Simulation summary

r2SCAN meta-GGA run on LiZnPO4 (lithium zinc orthophosphate) (space group Pna21) finished: high-frequency dielectric constant ε_∞ (r2SCAN) = 2.59
r2SCAN meta-GGA run on BaAlGeH (space group P3m1) finished: high-frequency dielectric constant ε_∞ (r2SCAN) = 12.33
r2SCAN meta-GGA run on AlPS4 (aluminium thiophosphate) (space group P-42c) finished: high-frequency dielectric constant ε_∞ (r2SCAN) = 4.14
r2SCAN meta-GGA run on ordered ZnTe0.25S0.75 (space group I-42m) finished: high-frequency dielectric constant ε_∞ (r2SCAN) = 6.10
r2SCAN meta-GGA run on orthorhombic lanthanum orthotantalate finished: high-frequency dielectric constant ε_∞ (r2SCAN) = 4.67 [experiment: LaTaO4 (monoclinic P21/c): electronic permittivity 4.63 (ceramic, 300 K, infrared reflectivity fit)]
r2SCAN meta-GGA run on K2BiScTe4 (space group R-3m) finished: high-frequency dielectric constant ε_∞ (r2SCAN) = 8.53
r2SCAN meta-GGA run on MgP4 (magnesium tetraphosphide) (space group P21/c) finished: high-frequency dielectric constant ε_∞ (r2SCAN) = 9.14
r2SCAN meta-GGA run on ThP2O7 (space group P21/m) finished: high-frequency dielectric constant ε_∞ (r2SCAN) = 2.55
r2SCAN meta-GGA run on MgZn2Be2Se5 (space group C2) finished: high-frequency dielectric constant ε_∞ (r2SCAN) = 5.63
r2SCAN meta-GGA run on SrSiO3 (space group Pna21) finished: high-frequency dielectric constant ε_∞ (r2SCAN) = 2.75
r2SCAN meta-GGA run on Si5O(PO4)6 (silicon oxide phosphate) (space group R-3) finished: high-frequency dielectric constant ε_∞ (r2SCAN) = 2.43
r2SCAN meta-GGA run on Bi3O4F (space group P2/c) finished: high-frequency dielectric constant ε_∞ (r2SCAN) = 4.56